Simulation summary

r2SCAN run on K2Na2SSe (P4mm) finished: formation energy = -1.3 eV/atom
r2SCAN run on SrHg2 (Cmmm) (remark: doubtful: the cell's symmetry or starting geometry may have kept it from a lower structure) finished: density of states within about 0.4 eV of the Fermi level = 0.568 states/eV per atom, highest zone-centre vibration of the computed cell = 129.9 cm⁻¹
vdW-DF2 run on Pb2Sn2Se2TeS (Pmm2) finished: hole mass (harmonic mean over directions) = 0.144 m_e
r2SCAN run on Ag2MgSiSSe3 (#8) finished: hole mass (harmonic mean over directions) = 0.826 m_e
SCAN+rVV10 run on cubic aluminum nitride (#216) finished: volume = 10 Å³/atom [measured: AlN (P63mc): volume = 10.43 Å³/atom (diffraction)]
r2SCAN run on Au2InAlS2Se2 (C2) (remark: without LO-TO splitting) finished: highest zone-center phonon = 463 cm-1
rVV10 run on ordered Hf0.25Ti0.75S0.75Se1.25 (#156) finished: density of states within about 0.4 eV of the Fermi level = 0.335 states/eV per atom, shear modulus (Hill average) = 23.11 GPa, Young's modulus (Hill average) = 57.55 GPa, elastic constant C11 = 114.1 GPa, elastic constant C12 = 26.91 GPa, elastic constant C13 = 14.06 GPa
HSE06 run on Au2KPSe4 (#23), at a pressure of 3 GPa (remark: without LO-TO splitting) finished: highest zone-center phonon = 450 cm-1
CHGNet 0.3.0 (machine-learned potential) run on Al4AuPt5Ca2 (#65) finished: volume = 18 Å³/atom
r2SCAN run on magnesium tungstate (MgWO4) (#15) (remark: doubtful: it includes the strain energy of another functional's geometry) finished: formation energy = -2.6 eV/atom [measured: MgWO4 (P2/c): formation enthalpy = -2.621 eV/atom (298 K, Kubaschewski's thermochemical tables)]
GAM run on BiAgSr (#186) (remark: doubtful: it relaxed to a cell whose proportions differ from the given one's by over 8%; without LO-TO splitting) finished: highest zone-center phonon = 122 cm-1
rVV10 run on ordered GeS0.75Se0.75Te0.5 (#156) finished: density of states within about 0.4 eV of the Fermi level = 0.487 states/eV per atom
r2SCAN run on Zn2PdCoN (#123) (remark: without LO-TO splitting) finished: highest zone-center phonon = 786 cm-1
r2SCAN run on K3F2Br (#71), uniaxial strain ∥ [100]: +3% finished: volume = 26 Å³/atom
PBEsol run on Ti4C5 (I4/m), on the lattice of Ti4O5 finished: density of states within about 0.2 eV of the Fermi level = 0.374 states/eV per atom
PET-MAD-S 1.6 (machine-learned potential) run on Ga2In5P3Sb4 (#160) (remark: metallic, and in good metals electrons carry most of the heat; the lattice part leaves out scattering by electrons, so may be too high) finished: lowest optical phonon at the zone centre (negative if imaginary) = 23.65 cm⁻¹, mean lattice thermal conductivity at 300 K = 5.492 W/(m K), lattice thermal conductivity across the c axis at 300 K = 5.747 W/(m K), lattice thermal conductivity along the c axis at 300 K = 4.984 W/(m K), mean lattice thermal conductivity at 300 K with a single isotope of each element = 5.512 W/(m K)